Calculated properties

LiSbN₂ (R-3m) by r²SCAN -> volume 11.1 Å³/atom
AlCo₂Si (Fm-3m) by r2SCAN, at 300 K with vibrations -> volume at 300 K with vibrations by r2SCAN 10.92 Å³ per atom
MoOBr4 (I4) by r2SCAN+D4 -> density 4.49 g/cm³
Bi₂BaSb (P4₂/mmc) by r²SCAN -> formation energy -0.33 eV/atom
AuRbP (C2/m) by r2SCAN+rVV10 -> density 6.50 g/cm³, energy above competing phases 53 meV/atom, cohesive energy 3.22 eV/atom
GaMg₃N (Pm-3m) by r²SCAN -> volume 15.5 Å³/atom
MnCl₃ (R3) by r2SCAN+rVV10 (remark: or more) -> hole mass in the heaviest direction 50 mₑ
AlCu₂Li₃ (P-3m1) by linear response in PBEsol -> electron-phonon coupling λ 0.47
LuRbO₂ (R-3m) by DD-r2SCANH with spin-orbit coupling -> calculated band gap 6.31 eV
3R-InCuO₂ by r2SCAN+rVV10 -> density 6.45 g/cm³, energy above competing phases 32 meV/atom, cohesive energy 4.48 eV/atom
ZnNaAsO₄ (I-4) by PBEsol -> magnetic moment 0.00 μB/atom
HfLiNSe (Pmmn) by r2SCAN+rVV10 -> volume 16.6 Å³/atom
RbCu2RhBr6 (P-31m) by r2SCAN+rVV10 -> lowest optical vibration -42 cm⁻¹, highest vibration at Γ, with the longitudinal shift 235 cm⁻¹
SnPd₂Li₂ (R3m) by r²SCAN -> formation energy -0.53 eV/atom
AgSr₂O₂I₂ (I4/mmm) by PBEsol -> resistivity at 300 K 48.9 μΩ cm
HgCl (R3m) by r²SCAN -> least direct gap in r2SCAN, from whose bands the model starts 1.86 eV
SnGeOF₂ (C2/m) by HSE06 -> calculated band gap 3.87 eV
Na3BO3 (Pnnm) by r²SCAN (remark: without LO-TO splitting) -> highest zone-center phonon 1291 cm-1
WMoSe4 (Pmma) by r2SCAN+D4 -> magnetic moment 0.00 μB/atom
Ca6Zn3Ga5 (Pmm2) by r2SCAN+rVV10 -> calculated band gap 0.00 eV
GeCl₂ (Pbcn) by rev-vdW-DF2 -> magnetic moment 0.00 μB/atom
InPb₂AgS₄ (P2/m) by r²SCAN -> magnetic moment 0.00 μB/atom
A15 Nb3Pt (Pm-3n) by r2SCAN, from the optical spectrum -> plasma energy of the free electrons 2.81 eV
Ho₂SbTe (P-6m2) by PBEsol, at 300 K with vibrations -> volume at 300 K with vibrations by PBEsol 28.88 Å³ per atom
Bi₂Tl (P6/mmm) by r²SCAN -> width of the hyperbolic range of photon energy 0.00 eV, chroma C* 7, lightness L* 86, redness a* 5, yellowness b* 5, least plasma energy over polarisations 7.10 eV
In₂PbK₂O₆ (C2/m) by DD-r2SCANH with spin-orbit coupling -> calculated band gap 4.34 eV
Pd₂Li₄HF (P-3m1) by r²SCAN -> magnetic moment 0.00 μB/atom
ThTi2O6 (P-31m) by HSE06 -> volume 12.4 Å³/atom [observed: ThTi2O6 (C2/m): volume 12.86 Å³/atom (diffraction)]
Li2MgSnSe4 (Pmn21) by r2SCAN+rVV10 -> calculated Kane energy of the transition across the least direct gap 1.43 eV, calculated height of the onset of absorption above the band gap 0.10 eV
Bi₂PbTl₂O₆ (P-3) by the Bethe-Salpeter equation (on r2SCAN's bands) -> total oscillator strength of the first bright exciton 0.39 per nm³, height of the lowest singlet exciton above the lowest triplet 87.0 meV, binding energy of the lowest singlet exciton by the Bethe-Salpeter equation 0.294 eV, height of the first bright exciton above the lowest singlet 0.000 meV
LiSnCN₃ (R3m) by r²SCAN -> magnetic moment 0.00 μB/atom
LuTlRb₂F₆ (Fm-3m) by r²SCAN -> formation energy -3.27 eV/atom